{"formula": "Ca₂Fe₂N₃", "sg": "C2/m, no. 12", "xc": "PET-OMat-S (machine-learned potential)", "lowest optical phonon at the zone centre (negative if imaginary) [cm⁻¹]": 169.0}
{"formula": "Hf3NbC2N2", "sg": "R3m", "xc": "PBEsol", "density of states within about 0.2 eV of the Fermi level [states/eV per atom]": 0.279}
{"formula": "Ti₃V₂Hf₃", "sg": "Immm, no. 71", "case": "P = 8 GPa", "xc": "PET-OMAD-S (machine-learned potential)", "volume [Å³/atom]": 16.2}
{"formula": "GeSi₅", "sg": "P3̄m1, no. 164", "case": "uniaxially strained by -2% along [0001]", "xc": "r2SCAN", "lowest optical phonon at the zone centre (negative if imaginary) [cm⁻¹]": 56.89}
{"formula": "RbLi₃S₂", "sg": "C2/m, no. 12", "xc": "WC", "remark": "doubtful: it includes the strain energy of another functional's geometry", "energy of formation [eV/atom]": -1.25}
{"formula": "FeAl", "sg": "Pm-3m", "xc": "AM05", "remark": "doubtful: it includes the strain energy of another functional's geometry", "energy of formation [eV/atom]": -0.37, "experimental value": "formation enthalpy -50 kJ/mol (B2)"}
{"formula": "Ir₂CoNiSi₂", "sg": "P3m1, no. 156", "xc": "rev-vdW-DF2", "remark": "doubtful: it includes the strain energy of another functional's geometry", "energy of formation [eV/atom]": -0.40}
{"formula": "Ba₃EuTi₄O₁₀", "sg": "I4/mmm, no. 139", "xc": "HISS", "net moment [μB/atom]": 0.39}
{"formula": "V6PdPt", "sg": "Pm-3", "xc": "SevenNet-l3i5 (machine-learned potential)", "volume [Å³/atom]": 13.9}
{"formula": "ZrSO", "sg": "Pnma", "xc": "PET-MAD-S 1.6+D3(BJ) (machine-learned potential)", "volume [Å³/atom]": 16.3, "experimental value": "ZrSO (P213): volume 15.40 Å³/atom (diffraction)"}
{"formula": "GaSnO₃", "sg": "P3̄1m, no. 162", "case": "lattice fixed to that of AlSnO₃", "xc": "PBEsol", "elastic constant C13 [GPa]": 82.61, "elastic constant C33 [GPa]": 178.2, "elastic constant C44 [GPa]": 12.43, "Poisson's ratio (Hill average)": 0.387}
{"formula": "W₂NbSe₆", "sg": "Cm, no. 8", "xc": "r2SCAN+D3(BJ)", "volume [Å³/atom]": 20.9}
{"formula": "Cd₃Zn₃S₂Se₄", "sg": "P3m1, no. 156", "xc": "SevenNet-0 (machine-learned potential)", "volume [Å³/atom]": 25.5}
{"formula": "Ni₃Sn₄", "sg": "C2/m, no. 12", "case": "uniaxially strained by -2.4% along [100]", "xc": "SevenNet-l3i5 (machine-learned potential)", "energy relative to the unstrained cell [meV/atom]": 2.563, "uniaxial stress, positive in tension [GPa]": -1.888}
{"formula": "HfZrSn₂S₈", "sg": "C2/m, no. 12", "case": "(001)-plane biaxial strain: -1.2%", "xc": "SevenNet-l3i5 (machine-learned potential)", "volume [Å³/atom]": 23.8}
{"formula": "RuSn₄", "sg": "P3₁21, no. 152", "xc": "PBEsol", "volume [Å³/atom]": 22.6}
{"formula": "Pb₂Sb₂Te₃S₂", "sg": "Cm, no. 8", "xc": "MACE-MPA-0 (machine-learned potential)", "energy of formation [eV/atom]": -0.24}
{"formula": "CdSb₂", "sg": "Pa3̄, no. 205", "xc": "TPSS", "volume [Å³/atom]": 29.0}
{"formula": "TaPd₂In", "sg": "P4/mmm, no. 123", "xc": "PBEsol", "calculated band gap [eV]": 0.00}
{"formula": "CrRh", "sg": "Pm-3m", "xc": "r2SCAN", "energy of formation [eV/atom]": -0.04}
{"formula": "B₂SbAs", "sg": "Cm, no. 8", "case": "Cm chemical order, 50% hetero-pairs", "xc": "HSE06", "energy relative to the Cm order with 44% unlike pairs [meV/atom]": -5.654}
{"formula": "Na2VS2F", "sg": "C2/m", "case": "at 4 GPa", "xc": "PBEsol", "lattice constant a [Å]": 5.735, "lattice constant b [Å]": 3.290, "lattice constant c [Å]": 9.202, "density [g/cm³]": 3.443, "mean distance to the nearest neighbour [Å]": 2.326, "shortest distance from F to its first shell of neighbours [Å]": 2.291}
{"formula": "Pt₄Cu₂InGa", "sg": "P4/mmm, no. 123", "xc": "PET-MAD-S 1.6 (machine-learned potential)", "shear modulus (Hill average) [GPa]": 59.00, "Young's modulus (Hill average) [GPa]": 158.8, "elastic constant C11 [GPa]": 267.0, "elastic constant C12 [GPa]": 119.4, "elastic constant C13 [GPa]": 145.0, "elastic constant C33 [GPa]": 199.8}
{"formula": "Ca₂TiSnPN₃", "sg": "Pm, no. 6", "xc": "MACE-MPA-0 (machine-learned potential)", "volume [Å³/atom]": 14.9}
{"formula": "PtPd₂Zn₆", "sg": "C2/m, no. 12", "case": "(001)-plane biaxial strain: -2.25%", "xc": "r2SCAN", "lattice constant a [Å]": 8.734, "lattice constant b [Å]": 3.784, "lattice constant c [Å]": 8.110, "density [g/cm³]": 10.64, "mean distance to the nearest neighbour [Å]": 2.592, "shortest distance from Pd to its first shell of neighbours [Å]": 2.572}
{"formula": "Rb2CaMgSb2", "sg": "P-4m2", "case": "-0.5% uniaxial strain along [001]", "xc": "HSE06", "lattice constant a [Å]": 5.125, "lattice constant c [Å]": 8.554, "density [g/cm³]": 3.539, "mean distance to the nearest neighbour [Å]": 3.316, "shortest distance from Mg to its first shell of neighbours [Å]": 3.063, "longest distance from Mg to its first shell of neighbours [Å]": 3.063}
{"formula": "C₄H₁₂F₄O₂Se₂Sn₂", "sg": "P1̄, no. 2", "case": "P = 4 GPa", "xc": "r2SCAN+D3(BJ)", "change in volume [%]": -16.56}
{"formula": "MnNi₆Cu", "sg": "P4/mmm, no. 123", "xc": "PBEsol", "bulk modulus [GPa]": 201}
{"formula": "Mg₄In₃Cd", "sg": "P4/mmm, no. 123", "xc": "r2SCAN", "density [g/cm³]": 5.174, "mean distance to the nearest neighbour [Å]": 3.126, "lattice constant a [Å]": 3.194, "lattice constant c [Å]": 17.43, "mean distance from the Cd site to its 12 nearest neighbours [Å]": 3.108}
{"formula": "Nb3Ru4Zn", "sg": "R-3m", "xc": "r2SCAN", "density of states within about 0.2 eV of the Fermi level [states/eV per atom]": 0.503, "shear modulus (Hill average) [GPa]": 98.48, "Young's modulus (Hill average) [GPa]": 260.4, "elastic constant C11 [GPa]": 376.3, "elastic constant C12 [GPa]": 172.0, "elastic constant C13 [GPa]": 179.1}
{"formula": "epsilon-Fe", "case": "uniaxially strained by +1% along [11̄00]", "xc": "EAM (force field)", "energy relative to the unstrained cell [meV/atom]": 0.145, "uniaxial stress, positive in tension [GPa]": 0.419}
{"formula": "CaZn7O12", "sg": "Im-3", "xc": "PET-OMat-S (machine-learned potential)", "volume [Å³/atom]": 11.0}